X1-Er2SiO5: theory against experiment

Volume
- calculated, r²SCAN: 12.14 Å³/atom
- experiment: 12.28 Å³/atom (diffraction)